First-principles data

| Crystal | Space group | System | Functional | Remark | Result | expt. |
|---|---|---|---|---|---|---|
| triiron boride | Pnma | +2% (010) biaxial strain, out-of-plane dimension fixed | DFT (PBEsol) | - | density of states within about 0.4 eV of the Fermi level 0.922 states/eV per atom; spin polarisation near the Fermi level -7.37 %; largest spin moment on one atom 2.212 μB; energy relative to the unstrained cell 8.763 meV/atom; mean in-plane stress, positive in tension 6.950 GPa | - |
| CdAt2 | P6_3mc | - | HSE06 hybrid DFT | - | calculated smallest direct gap 2.187 eV | - |
| PbHgZnTe3 | I4mm | at 1 GPa | vdW-DF3-opt2 | - | density of states within about 0.2 eV of the Fermi level 0.507 states/eV per atom | - |
| AuBi2F8 | C2/m | - | r2SCAN meta-GGA | doubtful: it includes the strain energy of another functional's geometry | energy of formation -2.12 eV per atom | - |
| lanthanum(III) oxide | Pnma | - | PET-OMat-S+D3(BJ) (machine-learned potential) | - | volume 15.6 Å³ per atom | La2O3 (Ia-3): volume 18.62 Å³/atom (diffraction) |
| Ba4Se3 | R-3m | - | r2SCAN meta-GGA | - | volume 42.1 Å³ per atom | - |
| LaZnGe | P6_3/mmc | at the lattice parameters of CaZnGe | r2SCAN meta-GGA | - | density of states within about 0.2 eV of the Fermi level 0.757 states/eV per atom; shear modulus (Hill average) 62.76 GPa; Young's modulus (Hill average) 155.5 GPa; elastic constant C11 201.5 GPa; elastic constant C12 48.37 GPa; elastic constant C13 71.61 GPa | - |
| C2H6O6 | P2_1/c | at 6 GPa | HSE06+D3 | without LO-TO splitting | top optical phonon 3181 cm⁻¹ | C2H6O6 (P21/c) at ambient pressure: highest zone-centre phonon 3498 cm⁻¹ (295 K, polarized infrared reflectance) |
| EuMgBi2 | I4/mmm | - | DFT (PBEsol) | - | elastic constant C44 28.91 GPa; largest spin moment on one atom 6.835 μB; Poisson's ratio (Hill average) 0.222; longitudinal speed of sound in a polycrystal 2.926 km/s; transverse speed of sound in a polycrystal 1.749 km/s; elastic Debye temperature 188.1 K | - |
| Mg2Zr4CN | P-3m1 | - | HSE06 hybrid DFT | - | calculated band gap 0.00 eV | - |
| InAl5N5Sb | Cm | - | AM05 | doubtful: it includes the strain energy of another functional's geometry | energy of formation -0.71 eV per atom | - |
| In3TiCu2O6 | C2/m | - | MACE-MPA-0 (machine-learned potential) | without LO-TO splitting | top optical phonon 628 cm⁻¹ | - |
| W2AlPt | Pmmm | - | DFT (PBEsol) | without LO-TO splitting | top optical phonon 349 cm⁻¹ | - |
| PSF3 | Pmn21 | at 6 GPa | SevenNet-0+D3(BJ) (machine-learned potential) | - | volume 13.2 Å³ per atom | - |
| BaTiO3 | Amm2 | - | AM05 | - | hole mass (harmonic mean over directions) 1.171 m_e | - |
| ScMoN2 | R-3m | - | PET-OMAD-S (machine-learned potential) | - | elastic constant C44 196.1 GPa; Poisson's ratio (Hill average) 0.259; longitudinal speed of sound in a polycrystal 8.437 km/s; transverse speed of sound in a polycrystal 4.811 km/s; elastic Debye temperature 732.6 K | - |
| Ti3VC2P2 | P-3m1 | - | r²SCAN-L | - | density of states within about 0.4 eV of the Fermi level 0.452 states/eV per atom | - |
| Pu4YCo3 | I4/mcm | - | BEEF-vdW | doubtful | volume 21.6 Å³ per atom | - |
| Sr2Pd3ZnGe4 | P-4m2 | - | WC | - | density of states within about 0.2 eV of the Fermi level 0.450 states/eV per atom | - |
| MoRu8 | I4/mmm | - | GFN1-xTB (tight binding) | - | volume 14.7 Å³ per atom | - |
| V3MoC4 | I4/mmm | - | MACE-MPA-0 (machine-learned potential) | - | energy of formation -0.29 eV per atom | - |
| rhombohedral silver bismuth selenide | R-3m | at 6 GPa | r2SCAN meta-GGA | - | volume 22.9 Å³ per atom | AgBiSe2 (R-3m) at ambient pressure: volume 24.77 Å³/atom (diffraction) |
| Pt7Co | Fm-3m | - | HSE06 hybrid DFT | doubtful; without LO-TO splitting | top optical phonon 206 cm⁻¹ | - |
| MnSnS4 | P2/m | ferromagnetic (001) sheets with alternating magnetization | r²SCAN+rVV10 | - | volume 20.6 Å³ per atom | - |
| Y2C3N6 | C2/m | - | r²SCAN+rVV10 | - | calculated smallest direct gap 2.940 eV | - |
| LaSiTe3 | P-31m | - | MACE-MPA-0+D3(BJ) (machine-learned potential) | - | volume 34.3 Å³ per atom | - |
| Ti3TaAl2N2 | P-3m1 | uniaxial strain ∥ [11-20]: -1% | MS1 | - | density of states within about 0.4 eV of the Fermi level 0.357 states/eV per atom | - |
| B2SbAs | Cm | uniaxial strain ∥ [100]: +1% | r²SCAN-L | - | volume 16.0 Å³ per atom | - |
| YAu2Al | Fm-3m | - | DFT-LDA | - | energy of formation -0.76 eV per atom | - |
| Rb2TiClBr5 | I4mm | - | DFT (PBEsol) | - | refractive index at 193 nm 1.871; extinction coefficient at 193 nm 0.414; long-wavelength refractive index (mean over directions) 2.050 | - |
| RhNiAgTi3 | Amm2 | - | DFT (PBEsol) | - | energy of formation -0.30 eV per atom | - |
| Ta5VCr2 | I4/mmm | biaxially strained by +4.5% in the (110) plane | r2SCAN meta-GGA | - | density of states within about 0.2 eV of the Fermi level 1.154 states/eV per atom; energy relative to the unstrained cell 50.87 meV/atom; mean in-plane stress, positive in tension 12.03 GPa | - |